trigonal ordered W₀.₅Mo₀.₅S₁.₅Se₀.₅ (space group No. 156), neutral antisite S on the Mo sublattice (S_Mo), simulation box of 24 atoms by PBE+D3(BJ) => average displacement of first-nearest-neighbor atoms away from the defect site 0.094 angstrom, maximum atomic displacement in the host lattice 0.131 angstrom
hexagonal Be5 Hf1 (space group No. 191) by DFT (r2SCAN) => elastic tensor component C33 298.3 GPa, elastic tensor component C44 175.2 GPa, Voigt-Reuss-Hill Poisson ratio ν_VRH 0.133, polycrystalline longitudinal sound velocity 7.096 km/s, isotropic aggregate VS 4.616 km/s, ΘD (elastic) 696.7 K
α-cristobalite SiO₂, (100) face, t_film = 5.0 Å by hybrid DFT (HSE06) => E_vac − E_VBM 9.88 eV; vs experiment: SiO2 (amorphous): ionisation energy 9.4 eV
rhombohedral As2 Ca3 O8 (space group No. 166) by DFT (r2SCAN) => me* 0.45 mₑ
SrCa5 (space group C2/m), Hf substituting for Sr, 1 in 6 by DFT (PBE) => lattice parameter a 6.778 angstrom, length of lattice vector b 11.82 angstrom, cell parameter along the c axis 6.783 angstrom, average distance from the impurity site to the 12 nearest atoms 3.733 angstrom, change in average atomic volume -3.071 %
rhombohedral C1 Se1 Ti1 Zr1 (space group No. 160), Te substituting for Se (Te_Se), 1-in-7 replacement by SevenNet-l3i5 (machine-learned potential) => energy of substitution 1.56 eV
tetragonal Bi1 O4 V1 (space group No. 125), (100) face, t_film = 8.4 Å by DFT (PBEsol) => E_vac − E_VBM 6.96 eV
S2 W1, P substituting for S (P_S) in a sheet, 1-in-24 replacement by vdW-DF-cx (remark: doubtful: the moment doesn't fit the electron count, so bands are partly filled on this k-mesh) => total spin magnetic moment of the cell 0.552 μ_B, largest local spin magnetic moment μ_spin 0.095 μ_B
rock-salt ScS (space group No. 225) by BLYP => volume per atom 18.8 A^3/atom; vs experiment: volume 17.23 Å³/atom (diffraction)
1T-PdTe₂, Br substituting for Te (Br_Te), biaxial ε∥ = +0.8% on (0001), doping level 1/18 by DFT (PBEsol) => lattice parameter a 4.072 angstrom, cell parameter along the c axis 5.019 angstrom, change in average atomic volume 0.271 %
rhombohedral ordered Mg₀.₅Zn₀.₅O (space group No. 166), (101̄0) face, t_film = 5.3 Å by DFT (PBE) => ⟨dNN⟩ 1.931 angstrom, film thickness t from the outermost nuclear positions 5.822 angstrom, smallest interatomic separation 1.772 angstrom
Bi1 Sb3 Se2 Te4, neutral Sb-site vacancy (V_Sb) (next to 3 Se and 3 Te) in a sheet, relative to the pure elements, supercell of 20 atoms by DFT (PBE) (remark: doubtful) => energy of formation 2.17 eV
trigonal Co2 Pd1 Si6 (space group No. 164) by DFT (r2SCAN) => volume per atom 13.5 A^3/atom
Ga6Te3Se2S, sheet by PET-MAD-S 1.6 (machine-learned potential) => highest zone-center phonon frequency of the computed cell 301.9 cm^-1
trigonal C2 Na2 Pd1 (space group No. 164), neutral C-site vacancy (V_C), simulation box of 30 atoms by DFT (r2SCAN) => total spin magnetic moment of the cell 1.999 μ_B, largest local spin magnetic moment μ_spin 0.502 μ_B
monoclinic S4 Se2 Sn3 (space group No. 12) by HSE06@PBE => calculated band gap 1.46 eV
bcc Nb, substitutional Hf dopant (Hf_Nb), 1-in-32 replacement by SevenNet-0 (machine-learned potential) => energy of substitution 0.25 eV
tetragonal ordered ThSi₀.₅Ge₀.₅O₄ (space group No. 119) by DFT (PBEsol) => calculated band gap 4.37 eV
trigonal C1 Mo3 N3 Ti1 (space group No. 156), neutral N-site vacancy (V_N) (site 2 of 3), relative to the pure elements, supercell of 32 atoms by PET-OMAD-S (machine-learned potential) => energy of formation 2.98 eV
tetragonal Cs2 Ni1 O2 (space group No. 139) by PBE+U => magnetic moment 0.40 μB/atom
orthorhombic NaTaO₃ (space group No. 62), (001) face, t_film = 5.5 Å by PET-OMAD-S (machine-learned potential) => E_surf 1.01 J/m^2
HfZrO4 (space group P21/m), (010) surface, 3.6 Å film by HSE06@PBE => calculated direct band gap 5.474 eV
orthorhombic Ge3 O8 Zr1 (space group No. 71), Nb substituting for Ge (Nb_Ge) (site 2 of 2), 1-in-6 replacement by DFT (r2SCAN) => lattice parameter a 6.108 angstrom, length of lattice vector b 6.403 angstrom, cell parameter along the c axis 6.509 angstrom, average distance from the impurity site to the 6 nearest atoms 2.026 angstrom, change in average atomic volume 3.086 %
ordered In₀.₅Ga₀.₅S₀.₅Se₀.₅, Br substituting for S (Br_S) in a sheet, 1-in-9 replacement by DFT (PBEsol) (remark: doubtful) => total spin magnetic moment of the cell 0.498 μ_B, largest local spin magnetic moment μ_spin 0.016 μ_B